First-principles data

formula	symmetry	case	method	remark	mean atomic volume [Å³ per atom]	lab value
Ga4PAs3	Amm2, No. 38	-	r2SCAN meta-GGA	-	22.1	-
In3PAs2	I-4m2, No. 119	ε_biax = +1.5% in the (001) plane	SevenNet-l3i5 (machine-learned potential)	-	29.0	-
CoCu	C2/m, No. 12	-	DFT (PBE)	-	11.5	-
cubic cesium cadmium chloride	-	-	DFT (PBEsol)	-	28.1	volume 28.12 Å³/atom (diffraction)
HfTi3Si4	Pm, No. 6	ε_biax = -1.5% in the (001) plane	DFT (PBEsol)	-	14.9	-
WCu	Pm-3m, No. 221	-	LAK	-	14.0	-
InGa2Al2P5	R3m	-	DFT (PBEsol)	-	21.3	-
Ba2SrTi3O9	P4mm	+1.2% biaxial strain in the (001) plane	rigid-ion Morse (force field)	doubtful	12.7	-
KNbH3	Pm-3m, No. 221	-	PET-OMAD-S (machine-learned potential)	-	12.2	-
TiSi6C7	R3m, No. 160	ε_biax = +1.5% in the (0001) plane	DFT (PBEsol)	-	11.0	-
Pb2SnTiO6	P4mm, No. 99	-	DFT (PBE)	-	14.7	-
Fe3CoMn3	Cm, No. 8	ε_biax = -1% in the (100) plane	MACE-MPA-0 (machine-learned potential)	-	10.6	-